Calculated properties

Calculations on the (010) surface of HfTiZnN in Cmcm with r2SCAN yield a work function φ of 4.4 eV. With r2SCAN+rVV10, we obtain for AlGeTe3 in P-31m a cell volume per atom of 30 Å³/atom. Calculations on calcium hafnium oxide (Ca2HfO4) in Pbam with HSE06 yield a calculated smallest valence-to-conduction band separation at the same k-point of 5.47 eV. With r2SCAN+rVV10, we obtain for claudetite (As2O3) a cell volume per atom of 15 Å³/atom. Experimentally, As2O3 (P21/c) has a volume of 16.56 Å³/atom (diffraction). Calculations on Sb4As2Se3 in C2/m with optB86b-vdW yield a cell volume per atom of 27 Å³/atom. Calculations on tantalum iron boride (TaFeB) in P-62m with r2SCAN yield a net magnetization of 0.1 μB per atom. With r2SCAN, we obtain for orthorhombic MnNiSi a rigidity modulus of 89 GPa and a Young's modulus E of 224 GPa. With r2SCAN, we obtain for lithium iodide (LiI) in P6_3mc a rigidity modulus of 6 GPa and a Young's modulus E of 15 GPa. As measured, LiI (NaCl structure, Fm-3m) has a shear modulus of 10.89 GPa (polycrystal, 298 K, Voigt-Reuss-Hill average of single-crystal constants, from single-crystal elastic constants) and a Young's modulus of 27.45 GPa (polycrystal, 298 K, Voigt-Reuss-Hill average of single-crystal constants, from single-crystal elastic constants). With r2SCAN, Reuss's bound at 300 K, we obtain for ordered MnSb0.75As0.25 in P-6m2 a r2SCAN Reuss-averaged bulk modulus at 300 K of 50.0 GPa. With r2SCAN, we obtain for the (110) surface of Ti2NbPd intermetallic in P4/mmm a work function φ of 4.2 eV. With r2SCAN, we obtain for zinc gallium aluminum oxide (ZnGaAlO4) in Imma a net magnetization of 0.0 μB per atom. With r2SCAN+rVV10, we obtain for the (100) surface of La2SnSe in I41/amd a work function φ of 3.5 eV. With r2SCAN, we obtain for ErCoAl intermetallic in Amm2 (remark: 4f moments left out; the magnetic order is undecided) a net magnetization of 0.2 μB per atom. In the lab, ErCoAl (MgZn2 type, P63/mmc) shows a saturation moment per atom of 2.77 μB. Calculations on Ti3TeS5 in P3m1 with r2SCAN yield an E_form of -1.4 eV per atom. With r2SCAN+rVV10, we obtain for the (130) surface of barium calcium magnesium arsenide (BaCaMgAs2) in Cmc2_1 a valence band maximum below the vacuum level of 3.1 eV. With r2SCAN+U, we obtain for calcite-type FeBO3 in R-3c a largest atomic magnetic moment of 4.05 Bohr magnetons, a μ0M of 0.00 T and an energy gain of the FM state over the most stable alternative spin configuration of -111 meV per magnetic atom. Measurements on FeBO3 (R-3c) find an ordered moment of 4.7 μB (for Fe, 77 K) and a saturation magnetisation of 0.0115 T (300 K, weak net magnetisation of antiferromagnet). Calculations on MgV6O5F19 in P1 with a test of r2SCAN+U's magnetic order (no splitting calculated) (remark: not an altermagnet) yield a mean altermagnetic spin-splitting energy calculated with the HSE06 hybrid functional of 0.000 eV. Calculations on YNiSn intermetallic in Pnma with r2SCAN, from the elastic constants yield a polycrystalline P-wave velocity VP of 4.69 km/s, a polycrystalline transverse sound velocity of 2.55 km/s and a ΘD (elastic) of 310 K. With r2SCAN+rVV10, we obtain for NaAgCdS2 in P3m1 an E_form of -0.7 eV per atom. With the RPA on a reaction (on r2SCAN's orbitals), we obtain for TiWP2 in Imm2 a RPA average voltage vs. Li down to 0.05 V of 0.66 V. Calculations on the (210) surface of tantalum germanide (TaGe) in P2_13 with r2SCAN yield a work function φ of 4.6 eV. Calculations on Hf2N2S in P-3m1 with r2SCAN yield a net magnetization of 0.0 μB per atom. With derived from the RPA on the spins' coupling (on r2SCAN+U's orbitals), we obtain for PbCrO(BO3) in Pnma (remark: too small to rank the orders) a RPA stabilisation of the most favourable antiparallel state with respect to the ferromagnet of 2 meV per magnetic atom. With r2SCAN, we obtain for Ga3BN4(010) in Cm a surface energy γ of 1.4 J m⁻².